| Compound | Space group | System | Functional | Remark | Result | measured |
|---|---|---|---|---|---|---|
| hexagonal close-packed nickel | - | collinear AFM, moments changing sign from one (11-20) plane to the next | DFT (PBEsol) | - | largest spin moment on one atom 0.056 μB; energy relative to the ferromagnetic start 53.95 meV per Ni atom | Ni (Fm-3m): ordered moment 0.62 μB (for Ni, neutron scattering) |
| Mn3FeGe2O8 | Imma | - | r2SCAN meta-GGA | - | largest spin moment on one atom 4.540 μB | - |
| O'3-sodium nickel oxide | - | - | WC+U | - | largest spin moment on one atom 1.113 μB | ordered moment 1 μB (monoclinic Jahn-Teller distorted layered structure, powder, for Ni, neutron diffraction) |
| orthorhombic BiMnBO<sub>4</sub> | No. 64 | - | r2SCAN meta-GGA | - | largest spin moment on one atom 4.490 μB | - |
| orthorhombic VHgNaO<sub>4</sub> | No. 63 | - | r2SCAN meta-GGA | - | largest spin moment on one atom 0.000 μB | - |
| monoclinic FeMn<sub>3</sub>F<sub>10</sub> | No. 14 | - | PBE+U | - | largest spin moment on one atom 4.660 μB | - |
| monoclinic CrMo<sub>5</sub>Zr<sub>2</sub>N<sub>8</sub> | No. 10 | ε<sub>biax</sub> = +3.6% in the (001) plane | DFT (PBEsol) | doubtful | largest spin moment on one atom 1.732 μB; energy relative to the unstrained cell 43.99 meV/atom | - |
| GdGaO3 | R3c | - | DFT (PBE) | - | largest spin moment on one atom 6.797 μB | - |
| tetragonal gadolinium cuprate | No. 139 | - | DFT (PBEsol) | - | largest spin moment on one atom 6.772 μB | - |
| rhombohedral CrAgSeTe | No. 160 | ε<sub>biax</sub> = +1.5% in the (0001) plane | MS2 | - | largest spin moment on one atom 2.754 μB | - |
| orthorhombic BiFe<sub>2</sub>AsO<sub>6</sub> | No. 36 | - | PBE+U | - | largest spin moment on one atom 3.740 μB | - |
| cubic FePt | No. 221 | fixed MnFe cell | DFT (PBEsol) | - | largest spin moment on one atom 1.920 μB | unstrained FePt (chemically ordered): ordered moment 2.8 μB (for Fe, neutron diffraction) |
| rhombohedral ScTiLa<sub>2</sub>O<sub>6</sub> | No. 148 | - | DFT (PBE) | - | largest spin moment on one atom 0.674 μB | - |
| monoclinic CoBaC<sub>2</sub>O<sub>6</sub> | No. 12 | - | r2SCAN meta-GGA | - | largest spin moment on one atom 2.720 μB | - |
| cubic iron(III) fluoride | No. 221 | - | PBE+U | - | largest spin moment on one atom 4.487 μB | FeF3 (pyrochlore, Fd-3m): ordered moment 3.32 μB (for Fe, neutron diffraction) |
| Pd2NiCd | Pmm2 | spins alternating (010) planes | DFT (PBE) | - | largest spin moment on one atom 0.128 μB | - |
| orthorhombic FeLiF<sub>3</sub> | No. 36 | - | DFT-LDA | - | largest spin moment on one atom 3.542 μB | - |
| tetragonal MnKCsF<sub>4</sub> | No. 123 | - | PBE+U | - | largest spin moment on one atom 4.660 μB | - |
| rhombohedral Cr<sub>2</sub>GaCuSe<sub>6</sub> | No. 146 | under uniaxial strain of +0.5% in the [0001] direction | HSEsol | - | largest spin moment on one atom 3.077 μB | - |
| Li3Fe3OF7 | Cc | - | PBE+U | - | largest spin moment on one atom 3.750 μB | - |
| rhombohedral nickel(II) oxide | No. 166 | - | LDA+U | - | largest spin moment on one atom 1.570 μB | ordered moment 1.8 μB (NaCl type, rhombohedrally distorted, for Ni) |
| Rb2Ni3HfF12 | R-3m | - | PBE+U | - | largest spin moment on one atom 1.840 μB | - |
| rhombohedral Co<sub>4</sub>MgO<sub>8</sub> | No. 160 | - | WC | - | largest spin moment on one atom 2.527 μB | - |
| monoclinic ZnMnS<sub>2</sub> | No. 8 | - | mBJ | - | largest spin moment on one atom 4.247 μB | - |
| triclinic MnCs<sub>4</sub>Ge<sub>2</sub>O<sub>7</sub> | No. 2 | - | PBE+U | - | largest spin moment on one atom 4.570 μB | - |
| Li3Mn3SbO8 | C2/m | +3.6% biaxial strain in the (001) plane | DFT (PBEsol) | - | largest spin moment on one atom 4.331 μB; energy relative to the unstrained cell 13.20 meV/atom; mean in-plane stress, positive in tension 5.518 GPa | - |
| tetragonal Co<sub>4</sub>Nb<sub>9</sub>Si | No. 140 | - | DFT (PBE) | - | largest spin moment on one atom 0.000 μB | - |
| R-phase bismuth ferrite | - | - | WC | - | largest spin moment on one atom 3.741 μB | ordered moment 3.9 μB (for Fe, give or take 0.2, including the spin that spreads onto neighbouring oxygen, at 5 K, by inelastic neutron scattering, on a single crystal) |
| cubic MoZrBa<sub>2</sub>O<sub>6</sub> | No. 225 | - | DFT-LDA | doubtful | largest spin moment on one atom 0.001 μB | - |
| orthorhombic Ni<sub>7</sub>Ca<sub>2</sub>P<sub>4</sub> | No. 31 | - | DFT (PBE) | - | largest spin moment on one atom 0.000 μB | - |
| pyrolusite (manganese dioxide) | - | - | r2SCAN+rVV10 | - | largest spin moment on one atom 2.692 μB | ordered moment 2.34 μB (rutile, for Mn, neutron scattering) |
| tetragonal TaRuBa<sub>2</sub>O<sub>6</sub> | No. 123 | - | HSE03 | - | largest spin moment on one atom 0.821 μB | - |